Computed values

compound & space group & system & lab value & method & calculated energy gap [eV] \\
\hline
VCoSi & F-43m & +0.8% biaxial strain in the (001) plane & - & DFT (PBEsol) & 0.5 \\
lithium yttrium rhodium arsenide (LiYRhAs) & No. 216 & - & - & vdW-DF & 0.0 \\
4H-CSi & No. 186 & at a pressure of 10 GPa & CSi (4H, P63mc) at ambient pressure: band gap = 3.25 eV (298 K) & HSE12s & 3.2 \\
alpha-GeTe & R3m & +1% biaxial strain in the (0001) plane, other dimensions held & unstrained GeTe (R3m): optical gap = 0.8 eV (crystalline, approximate absorption edge, probably Burstein-shifted above the true gap) & DFT (r2SCAN) & 0.7 \\
SSeSr6Te4 & No. 12 & - & - & GLLB-SC & 3.5 \\
copper cadmium gallium sulfide (CuCd2GaS4) & No. 82 & - & - & OFR2 & 0.7 \\
K2CaCd2Te4 & C2/m & - & - & evGW0@PBEsol & 2.3 \\
MoSi2-type PdTi2 & - & uniaxial [100] strain of -1.5% & - & hybrid DFT (HSE06) & 0.0 \\
HfTe & P-6m2 & at 8 GPa & - & LAK & 0.0 \\
Bi2O6Se & No. 68 & - & - & GW (G0W0@HSE06) & 3.9 \\
bismuth oxide (Bi2O3) & No. 43 & - & Bi2O3 (phase not stated): band gap = 2.8 eV (300 K, direct) & DFT-LDA & 1.6 \\
zirconium vanadium silicide (Zr2VSi2) & No. 127 & - & - & hybrid DFT (HSE06) & 0.0 \\
Ge3Pb2Si3 & No. 6 & - & - & DFT (r2SCAN) & 0.0 \\
Cd5MgSTe5 & No. 156 & - & - & hybrid DFT (HSE06) & 1.3 \\
lanthanum gallium selenide (LaGaSe2) & No. 4 & (001) plane strained biaxially by +1% & - & DFT (PBEsol) & 0.6 \\
BiISe & No. 186 & - & BiISe (Pnma): optical gap = 1.29 eV (roughly, at an unstated temperature, by diffuse reflectance, on a single crystal) & r²SCAN+D4 & 1.8 \\